Simulation summary

crystal, space group, system, experiment, theory, remark, result
magnesium metagermanate ilmenite, -, -, volume = 9.67 Å³/atom (diffraction), LDA, -, V/N 10 Å3/atom
hexagonal GST-225, "P-3m1, No. 164", under biaxial strain of -1.6% in the (0001) plane, -, rVV10, -, perpendicular strain ε⊥ along the (0001) normal 1.612 %
orthorhombic MnFe2Co4Ni5, "Pmmm, No. 47", -, -, GGA-PBEsol, -, V/N 11 Å3/atom
rhombohedral FeNiC2O6, "R-3, No. 148", -, -, MACE-MPA-0 (machine-learned potential), not the ground state, lowest Γ-point phonon frequency excluding acoustic modes (imaginary reported as negative) 165.9 cm-1
tetragonal NiCu3Al4, "P4/mmm, No. 123", under biaxial strain of +0.75% in the (110) plane, -, GGA-PBEsol, -, perpendicular strain ε⊥ along the (110) normal -0.568 %
PbFCl-type zirconium oxysulfide, -, under biaxial strain of -0.75% in the (001) plane, -, GGA-PBEsol, -, direction-averaged hole mass mh (harmonic mean) 0.474 m0
orthorhombic NbRuCo, "Imma, No. 74", under biaxial strain of -2% in the (100) plane, -, GGA-PBEsol, -, calculated Eg 0.0 eV
tetragonal SrCaCu2O4, "P4/mmm, No. 123", under biaxial strain of +1% in the (001) plane, -, GGA-PBEsol, -, lattice constant a 3.893 Å; length of lattice vector c 6.534 Å; ρ 5.346 g cm⁻³; mean nearest-neighbour (NN) spacing 2.096 Å; shortest Ca nearest-neighbour distance 2.486 Å; largest Ca–ligand distance in the first coordination shell 2.486 Å
otavite (CdCO3), R-3c, "-3.6% biaxial strain in the (10-10) plane, other dimensions held", -, HSE06@PBE, -, calculated Eg 4.8 eV
monoclinic NiCdZn2O4, "Cm, No. 8", -, -, SevenNet-l3i5 (machine-learned potential), -, Hill-averaged shear modulus GH 18.20 GPa; isotropic Young's modulus in the Voigt–Reuss–Hill (VRH) scheme 51.33 GPa; Poisson's ratio from the Hill-averaged bulk and shear moduli 0.410; isotropic aggregate VP 4.595 km s⁻¹; polycrystalline shear wave velocity 1.793 km s⁻¹; Debye temperature (elastic) 254.7 K
orthorhombic La2GaAl2As, "Imm2, No. 44", under biaxial strain of +0.8% in the (001) plane, -, GGA-PBE, doubtful, DOS within ~0.2 eV of EF 0.249 states/eV per atom
orthorhombic CsCNS, "Pnma, No. 62", "ε_biax = +1% in the (001) plane, all other strains zero", -, GGA-PBEsol, -, mean nearest-neighbour (NN) spacing 1.788 Å; shortest Cs nearest-neighbour distance 3.137 Å; largest Cs–ligand distance in the first coordination shell 3.378 Å
ScGe2SbSe5, P3m1, -, -, LDA, -, elastic modulus C13 30.59 GPa; elastic modulus C33 81.91 GPa; elastic modulus C44 33.86 GPa
LiNbO3-type manganese metastannate, -, "ε_biax = +2% in the (0001) plane, all other strains zero", -, rigid-ion Morse (force field), -, elastic strain energy 10.88 meV atom⁻¹; mean biaxial stress (tension positive) 7.050 GPa
tetragonal AlBN2, "P-4m2, No. 115", under biaxial strain of +2% in the (110) plane, -, HSE06, -, calculated minimum direct band gap 4.400 eV
tetragonal lithium gallium oxide, "P4/mmm, No. 123", +1.6% uniaxial strain parallel to [001], unstrained LiGaO2 (Pna21): volume = 10.75 Å³/atom (diffraction), PBE+D3, doubtful, V/N 9 Å3/atom